Simulation summary

Formula & Space group & System & observed & Method & Remark & Result \\
\hline
zinc molybdenum oxide (ZnMoO$_4$) & P2$_1$/c & (010) surface plane, film 10.2 angstroms in thickness & ZnMoO4 (P2/c): optical gap = 3.17 eV (at an unstated temperature, by optical absorption, on a powder of microcrystals) & DFT (PBEsol) & - & calculated smallest direct gap 3.752 eV \\
LiMgN & F-43m & (110) surface, 3.5 Å film & bulk LiMgN (alloy, Fm-3m): band gap = 3.3 eV & DFT (PBEsol) & - & calculated electronic band gap 1.13 eV \\
vanadium aluminum oxide (VAlO$_3$) & P2$_1$/m & (100) surface plane, film 19.6 angstroms in thickness & - & HSE06 hybrid DFT & not the ground state; doubtful: two programs disagree under PBEsol & maximum spin magnetic moment on a single atom 1.694 μ_B \\
Ag2Cu3In & P3m1 & neutral Cu vacancy (site 3 of 6), 48-atom cell, from the pure elements & - & PET-MAD-S 1.6 (machine-learned potential) & - & formation enthalpy 0.81 eV \\
Al$_2$CS & P-4m2 & tin incorporated on the aluminum sublattice (SnAl), on 1 of 16 sublattice sites & - & r2SCAN meta-GGA & doubtful & energy of substitution 2.56 eV \\
zircon-type ZrSiO$_4$ & - & - & band gap = 7.1 eV (estimate from synchrotron-excited luminescence spectra) & DFT (PBEsol) & - & calculated widest gap in the density of states around E$_F$ 4.697 eV; calculated E$_{gap}$ (HOMO-LUMO) 4.697 eV \\
TiPdGe & P31m & Ru substituting for Pd, 1 in 9 & - & PET-OMat-S (machine-learned potential) & - & energy of substitution 0.18 eV \\
D019 WIr$_3$ & - & indium incorporated on the iridium sublattice (InIr), on 1 of 18 sublattice sites & - & optPBE-vdW & - & electronic DOS in a window of about ±0.4 eV centered on the Fermi energy 0.661 states/eV per atom \\
Mg$_2$SiO$_4$ & Fddd & (001) surface plane, film 5.4 angstroms in thickness & - & HISS & - & IP 8.66 eV \\
yttrium indium vanadium oxide (YInV$_2$O$_8$) & I-4m2 & tantalum incorporated on the vanadium sublattice (Ta$_{V}$) (site 2 of 2), on 1 of 6 sublattice sites & - & DFT (PBEsol) & - & energy of substitution -0.47 eV \\
calcium gold arsenide (CaAuAs) & P6$_3$mc & (11-20) surface plane, film 11.0 angstroms in thickness & - & TM & doubtful: it includes the strain energy of another functional's geometry & surface energy γ 0.86 J m-2 \\
MgCd$_4$SeTe$_4$ & Cm & - & - & PET-MAD-S 1.6 (machine-learned potential) & - & polycrystalline shear modulus in the Voigt-Reuss-Hill approximation 12.36 GPa; polycrystalline Young's modulus (Hill) 33.52 GPa; Poisson's ratio (Hill) 0.356; polycrystalline longitudinal elastic wave velocity v$_l$ 3.243 km/s; aggregate shear-wave velocity V$_S$ 1.532 km/s; Debye temperature from elastic constants 159.2 K \\